Calculations on Pb$_{3}$CaTe$_{4}$ (Cmmm) with evGW0@r²SCAN yield a calculated minimum direct band gap of 1.318 eV. With WC, we obtain for Mg$_{6}$CdO$_{7}$ (R-3m) a calculated minimum direct band gap of 2.509 eV. Calculations on RbNbO3 (R3m) (on the lattice of KNbO3) with r²SCAN0 yield a calculated minimum direct band gap of 5.538 eV. Calculations on SrMgSSe (R3m) with GLLB-SC yield a calculated minimum direct band gap of 5.016 eV. Calculations on Sc$_{4}$TiO$_{8}$ (C2/m) (-0.75% equibiaxial strain in (010)) with DD-r²SCANH yield a calculated minimum direct band gap of 5.364 eV. As measured, CuAlS2 (chalcopyrite, I-42d) has a band gap of 3.5 eV (direct). With DFT (PBEsol), we obtain for CuAu-ordered CuAlS$_{2}$ a calculated minimum direct band gap of 1.463 eV. With hybrid DFT (HSE06), we obtain for CdIn$_{4}$As$_{4}$Se (R3m) a calculated minimum direct band gap of 0.397 eV. Calculations on MgSbSe2I (C2/m) with PBEsol+D3(BJ) yield a calculated minimum direct band gap of 1.225 eV. Calculations on K$_{2}$ThSnS$_{4}$ (P2/m) with hybrid DFT (HSE06) yield a calculated minimum direct band gap of 2.265 eV. Calculations on In3GaTe2SeS (Cm) with DD-RSH-CAM yield a calculated minimum direct band gap of 1.495 eV. Calculations on Al2In2PAsSb2 (Cm) with HISS yield a calculated minimum direct band gap of 0.803 eV. Calculations on CsIF$_{6}$ (R-3) (+1% equibiaxial strain in (10-10)) with HISS yield a calculated minimum direct band gap of 5.807 eV. With hybrid DFT (HSE06), we obtain for SnGe$_{5}$ (P3m1) (P = 4.5 GPa) (remark: doubtful) a calculated minimum direct band gap of 0.210 eV. With LC-ωPBE, we obtain for ordered CaS$_{0.5}$Se$_{0.5}$ (R3m) a calculated minimum direct band gap of 8.885 eV. Calculations on anticotunnite Li$_{2}$O with hybrid DFT (HSE06) yield a calculated minimum direct band gap of 7.542 eV. Experiment gives unstrained CaF2 (fluorite, Fm-3m) a smallest direct gap of 11.7 eV (single crystal, Γ15-Γ1 interband transition, above exciton peak, reflection spectra). Calculations on CaF$_{2}$ (Fm-3m) (uniaxial strain ε = -2% along [110]) with DFT (PBEsol) yield a calculated minimum direct band gap of 7.513 eV. Calculations on BaSrS$_{2}$O$_{8}$ (R-3) (P = 5 GPa) with hybrid DFT (HSE06) yield a calculated minimum direct band gap of 8.287 eV. With hybrid DFT (HSE06), we obtain for InGa5PAs5 (P3m1) a calculated minimum direct band gap of 0.907 eV. Calculations on Cd$_{6}$BeS$_{7}$ (R3m) with DFT (PBEsol) yield a calculated minimum direct band gap of 1.136 eV. With DFT (PBEsol), we obtain for Cs$_{2}$Cd$_{2}$BrCl$_{5}$ (Cm) (cell parameters taken from Cs$_{2}$Pb$_{2}$BrCl$_{5}$) a calculated minimum direct band gap of 2.490 eV. Calculations on CsNbS$_{3}$ (Amm2) with DFT (PBEsol) yield a calculated minimum direct band gap of 1.635 eV. With DD-RSH-CAM, we obtain for Rb2BaSn2Te4 (C2/m) a calculated minimum direct band gap of 1.315 eV. As measured, AlN (F-43m) has a smallest direct gap of 5.93 eV (film, spectroscopic ellipsometry). Calculations on AlN (R3m) (P = 7.5 GPa) with DFT (r2SCAN) yield a calculated minimum direct band gap of 5.204 eV. With HSE12s, we obtain for Ga$_{4}$C$_{2}$SSe (I-4) a calculated minimum direct band gap of 2.219 eV and a reciprocal of the direction-averaged inverse hole effective mass of 0.319 m0. With DFT (PBEsol), we obtain for Ga$_{2}$AlNP$_{2}$ (I-4m2) (-1.2% equibiaxial strain in (001)) a calculated minimum direct band gap of 0.489 eV. Calculations on Li$_{2}$AgAuHfS$_{4}$ (I222) with DFT (r2SCAN) yield a calculated minimum direct band gap of 2.234 eV. With mBJ, we obtain for B2 BaTe (-0.5% equibiaxial strain in (001)) a calculated minimum direct band gap of 1.787 eV. Calculations on ZrPtPb (F-43m) with DFT (LDA) yield a calculated minimum direct band gap of 1.294 eV. Experimentally, unstrained CdTe (F-43m) has a band gap of 1.56 eV (0 K). With hybrid DFT (HSE06), we obtain for zinc-blende CdTe (F-43m) (uniaxial strain ε = +1% along [111]) a calculated minimum direct band gap of 1.490 eV. With hybrid DFT (HSE06), we obtain for BaMg$_{2}$O$_{3}$ (Immm) (-2.25% equibiaxial strain in (010)) a calculated minimum direct band gap of 5.057 eV. Calculations on Cs2NaSbSe4 (I-42m) with DFT (PBEsol) yield a calculated minimum direct band gap of 1.589 eV. Calculations on TiIrZnAl (F-43m) (-3% uniaxial strain along [111], other dimensions held) with MS0 yield a calculated minimum direct band gap of 0.928 eV.